Q: What does r²SCAN+rVV10 give for Pt2Re2SeTe7 (#156)?
A: The calculated band gap is 0.0 eV.

Q: What does PBE give for Mg5Cd3S8 (P222) (-0.5% uniaxial strain along [100])?
A: The calculated band gap is 2.4 eV.

Task: estimate the PBEsol result for Ce (cerium) (#229).
Answer: density 9.491 g/cm³, mean distance to the nearest neighbour 3.170 Å, lattice constant a 3.660 Å and shortest distance from Ce to another atom 3.170 Å
As measured, Ce (gamma, Fm-3m) has a density of 6.77 g/cm³ (293 K).

Q: What does LDA give for θ-tantalum nitride?
A: The volume is 10 Å³ per atom.
As measured, it has a volume of 10.78 Å³/atom (diffraction).

Task: estimate the PW91 result for Ga7NSb6 (#160) (remark: doubtful: it includes the strain energy of another functional's geometry).
Answer: formation energy 0.0 eV per atom

Q: What does SevenNet-l3i5 (machine-learned potential) give for MnPt2Co9 (#164)?
A: The shear modulus (Hill average) is 91.52 GPa, the Young's modulus (Hill average) is 235.5 GPa, the elastic constant C11 is 357.6 GPa, the elastic constant C12 is 120.8 GPa, the elastic constant C13 is 81.29 GPa and the elastic constant C33 is 374.7 GPa.

Task: estimate the RPBE result for SnO2 (tin dioxide) (#137).
Answer: lowest optical phonon at the zone centre (negative if imaginary) 65.91 cm⁻¹

Q: What does PBEsol give for MgNiFe4O8 (#160) (remark: doubtful: a reported test of magnetic order or of stability may not show what is said of it)?
A: The magnetic moment is 0.4 μB per atom.
In experiments on MgNiFe4O8 (alloy, Fd-3m), the saturation moment per atom is 0.2132 μB (nanostructure, 5 K, SQUID saturation magnetization).

Task: estimate the GFN1-xTB (tight binding) result for Bi3SbTe6 (Pm).
Answer: volume 30 Å³ per atom

Q: What does PBE give for MnN (manganese mononitride) (#119) ((001) in-plane biaxial strain of +0.75%)?
A: The volume is 10 Å³ per atom.

Q: What does r2SCAN give for anti-Ruddlesden-Popper Ba4Sb2O (I4/mmm)?
A: The volume is 36 Å³ per atom.
Experiment gives it a volume of 33.55 Å³/atom (diffraction).

Q: What does PBEsol give for α-cesium antimony chloride (#150) (pressure: 6 GPa)?
A: The lattice constant a is 6.931 Å, the lattice constant c is 8.673 Å, the density is 4.424 g/cm³, the mean distance to the nearest neighbour is 2.724 Å, the shortest distance from Cl to its first shell of neighbours is 2.473 Å and the longest distance from Cl to its first shell of neighbours is 2.651 Å.
In the lab, Cs3Sb2Cl9 (P321) at ambient pressure shows a = 7.633, c = 9.345 Å (diffraction).

Task: estimate the PBE+U result for BaNiGaF7 (#15).
Answer: magnetic moment 0.2 μB per atom

Task: estimate the rev-vdW-DF2 result for MoSSe (#187) (shear strain of +6.75% between the [1-100] and [0001] directions).
Answer: mean distance to the nearest neighbour 2.473 Å, shortest distance from Se to its first shell of neighbours 2.523 Å and longest distance from Se to its first shell of neighbours 2.528 Å

Q: What does r2SCAN give for Sn2HfZrO6 (P4/mmm) (remark: doubtful)?
A: The electron effective mass is 0.27 electron masses.

Task: estimate the EAM (force field) result for FeCo2Ni (#123) (remark: without LO-TO splitting).
Answer: highest zone-center phonon 310 cm⁻¹

Task: estimate the PET-OMat-S (machine-learned potential) result for FeCoNi2Si8 (#99).
Answer: lowest optical phonon at the zone centre (negative if imaginary) 99.66 cm⁻¹

Q: What does PBE give for CdZn3O4 (Cm) (at 12 GPa)?
A: The electron effective mass is 0.09 electron masses.

Q: What does PBEsol give for Sn2Sb2Se5 (#8)?
A: The volume is 27 Å³ per atom.

Q: What does r2SCAN give for CdGa2S4 (cadmium thiogallate) (#227) (+2.4% uniaxial deformation along [001], cell otherwise fixed)?
A: The electron effective mass is 0.13 electron masses.
Measurements on unstrained CdGa2S4 (I-4) find an electron mass of 0.19 m_e (single crystal, in the basal plane, 10 K, analysis of measured exciton spectra).

Task: estimate the PBE result for an isolated sheet of BiSbSe3.
Answer: electron effective mass 0.12 electron masses

Task: estimate the r2SCAN result for GaSn2 (#3) (remark: doubtful).
Answer: density of states within about 0.4 eV of the Fermi level 0.420 states/eV per atom

Task: estimate the PET-MAD-S 1.6 (machine-learned potential) result for Ti3Mo5 (#12).
Answer: formation energy -0.1 eV per atom

Q: What does rev-vdW-DF2 give for Sn2Ge2Se3Te (#6) (+1.6% uniaxial deformation along [010], cell otherwise fixed)?
A: The mean distance to the nearest neighbour is 2.708 Å, the shortest distance from Sn to its first shell of neighbours is 2.787 Å and the longest distance from Sn to its first shell of neighbours is 3.515 Å.